DFT results

PbS3 in P21/m
functional: r2SCAN
modulus of rigidity: 8 GPa
Young's modulus: 20 GPa

Ag2MgSiS4 in No. 31, (120) surface
functional: r2SCAN
surface energy γ: 0.31 J/m2

MnGa15Bi8P8 in No. 5
functional: r²SCAN+rVV10
enthalpy of formation: -0.18 eV/atom

Tb6C3Se2 in No. 12
functional: r2SCAN
modulus of rigidity: 57 GPa
Young's modulus: 140 GPa

MnNiAs in No. 189
functional: r2SCAN
net magnetization: 0.00 μB/atom

nickel selenate in No. 63
functional: r²SCAN+U
D_calc: 4.77 g/cm³
energy relative to competing phases: -79 meV/atom
measured: density = 4.808 g/cm³ (NiSO4 type, 298 K, X-ray density, X-ray powder diffraction)

Cu2Au5In in No. 139, (101) surface
functional: r2SCAN
surface energy γ: 0.87 J/m2

ordered CdTe0.75Se0.25 in No. 215
functional: HSE06
calculated smallest direct band-gap energy E_g,dir: 1.44 eV
calculated energy gap including spin-orbit interaction: 1.17 eV

Hf4ZrN4 in C2/m
functional: r2SCAN
net magnetization: 0.00 μB/atom

Ca2Ge3O8 in No. 12
functional: G₀W₀@r²SCAN
calculated minimum direct gap minus fundamental gap from G0W0, excluding exciton binding: 0.34 eV

Ta3Cr3N in No. 227
functional: r2SCAN
net magnetization: 0.11 μB/atom

hafnium nitride in No. 194, (10-11) surface
functional: r2SCAN
work function Φ: 3.15 eV
measured: HfN (Fm-3m): work function = 3.7 eV

Nb3Pd in No. 223, (211) surface
functional: r2SCAN
work function Φ: 3.95 eV

FeNbO4 in C2/m, (001) surface
functional: r2SCAN
ionization potential (IP): 6.41 eV

Ti4GaN2 in No. 194, (20-21) surface
functional: r2SCAN
surface energy γ: 1.99 J/m2

Sc3InS in No. 62, (110) surface
functional: r²SCAN+rVV10
surface energy γ: 1.37 J/m2

Ag2CdSnTe3S in No. 8, copper interstitial (Cu_i)
functional: the study of a defect (r²SCAN+rVV10, against HSE06's band edges)
E_f(defect) at E_F = (E_V + E_C)/2 for the most favorable chemical potentials: 0.82 eV
ΔE_f of the interstitial (E_F at mid-gap, μ of the pure element): 0.60 eV

La4PtO8 in Cmmm
functional: r²SCAN+U+rVV10
net magnetization: 0.00 μB/atom

Ag2SeCl6 in No. 148
functional: r²SCAN+D4
average volume per atom: 23.6 Å³ per atom

V6Si5 in Ibam, (141) surface
functional: PBEsol
surface energy γ: 2.57 J/m2

BaMg5Ga3 in Cmcm
functional: r2SCAN
D_calc: 3.54 g/cm³
energy relative to competing phases: 24 meV/atom
cohesive energy E_c: 2.38 eV/atom
Fermi-level density of states: 0.39 per eV per atom

LiCdInSe3 in P21
functional: r²SCAN+rVV10
surface energy of the most stable facet and termination: 0.39 J/m2

Lu2WO6 in No. 13, (21-1) surface
functional: r2SCAN
surface energy γ: 1.07 J/m2

ordered BeGeAs0.5P1.5 in No. 5
functional: r2SCAN
effective static dielectric constant seen by a point charge: 11.1

La3Ni2Si2N3 in I4/mmm
functional: PBEsol
modulus of rigidity: 71 GPa
Young's modulus: 183 GPa

NaBa2ReO6 in No. 225
functional: r²SCAN+rVV10
net magnetization: 0.00 μB/atom

MgRuO4 in No. 63
functional: r2SCAN
average volume per atom: 12.9 Å³ per atom

stibioclaudetite (SbAsO3)
functional: r²SCAN+rVV10
average volume per atom: 15.9 Å³ per atom
measured: volume = 16.22 Å³/atom (diffraction)

orthorhombic lanthanum tantalate
functional: r2SCAN
average volume per atom: 13.7 Å³ per atom
measured: volume = 13.61 Å³/atom (diffraction)

CrB-type HfAl in Cmcm
functional: r2SCAN
modulus of rigidity: 81 GPa
Young's modulus: 201 GPa

Ag(C5H5N)(SCN) in No. 19
functional: DD-RSH-CAM with spin-orbit coupling
calculated band-gap energy: 5.37 eV

Ti2Mo2C3 in No. 12
functional: r²SCAN, for its lowest face
surface formation energy per unit area: 1.99 J/m2
WF: 4.00 eV